Simulation summary

compound, symmetry, system, method, remark, result, lab value
Sc7TiZr, "Ama2, #40", -, r²SCAN, -, ρ 3.52 g/cm^3; decomposition energy (negative if stable) 47 meV atom⁻¹; cohesive energy per atom 4.24 eV per atom; N(EF) 0.99 per eV per atom, -
C2N2O2S2, "P21212, #18", -, r2SCAN+D4, -, computed minimum direct band gap 3.94 eV, -
Mn4N4Th, "I4/m, #87", -, r2SCAN+rVV10, -, ρ 7.99 g/cm^3; decomposition energy (negative if stable) 77 meV atom⁻¹; cohesive energy per atom 5.32 eV per atom; N(EF) 0.28 per eV per atom, -
β-MnS, "F-43m, #216", -, "r2SCAN linear response, Monte Carlo", -, antiferromagnetic ordering temperature T_N from linear-response exchange parameters 146 K, Néel temperature = 110 K (β)
Cu4K4S5, "Cmmm, #65", -, r²SCAN, -, ρ 3.18 g/cm^3; decomposition energy (negative if stable) 55 meV atom⁻¹; cohesive energy per atom 3.40 eV per atom; N(EF) 0.57 per eV per atom, -
RbZn2(BO3)F2, R32, -, HSE06, -, computed band gap 5.7 eV, -
AsMnRu, "P-62m, #189", -, PBE, -, atomic volume 15 Å³/atom, volume = 14.76 Å³/atom (diffraction)
PtRhZn2, "Fm-3m, #225", -, PBE, -, atomic volume 14 Å³/atom, -
AlCl6Fr3, "P42/m, #84", -, r2SCAN+rVV10, -, formation energy -2.2 eV per atom, -
B2GdPt8Sr, "P6/mmm, #191", -, r²SCAN, -, atomic volume 16 Å³/atom, -
Ru2Sm, "P6/mmm, #191", -, PBE, -, bulk elastic modulus 119 GPa, -
wurtzite LaN, -, -, r²SCAN, -, magnetic moment per atom 0.0 μB/atom, -
EuLiSb, "P-6m2, #187", -, r²SCAN, -, formation energy -1.0 eV per atom, -
Cr3F20FeMn4, "P-1, #2", -, r2SCAN+U, -, ρ 3.71 g/cm^3; decomposition energy (negative if stable) 15 meV atom⁻¹, -
FeO6RuSr2, "C2/m, #12", -, PBE+U, -, magnetic moment per atom 0.0 μB/atom, -
BaEu2ZnO5, Immm, -, r²SCAN, -, ρ 7.48 g/cm^3; decomposition energy (negative if stable) 35 meV atom⁻¹; cohesive energy per atom 5.17 eV per atom, -
Co3Th, "R-3m, #166", -, r²SCAN, the magnetic order is undecided, largest local moment 1.50 μB; unsigned degree of spin polarisation at EF 44 %, -
NaSe4Sn2Y, "C2/m, #12", -, HSEsol, -, atomic volume 27 Å³/atom, -
AgS2Sb, "Fdd2, #43", -, r2SCAN+rVV10, -, magnetic moment per atom 0.0 μB/atom, -
LiO4RhSi, "Pnma, #62", -, r²SCAN, -, magnetic moment per atom 0.0 μB/atom, -
B1 InN, -, compare: structure, PBEsol, -, V0 (PBEsol) 12.54 Å³/atom; PBEsol formation energy 0.167 eV per atom, "InN (P63mc): volume = 15.39 Å³/atom (diffraction), formation enthalpy = -4.8 kcal/mol (298 K)"
NaP2Pd2, "I4/mmm, #139", -, r²SCAN, -, atomic volume 16 Å³/atom, -
GdLiSe4Si, "Pnma, #62", -, r²SCAN, the magnetic order is undecided, magnetic moment per atom 0.0 μB/atom, -
Sr2Mn2SbAs3, Imm2, -, r2SCAN+rVV10, -, formation energy -0.9 eV per atom, -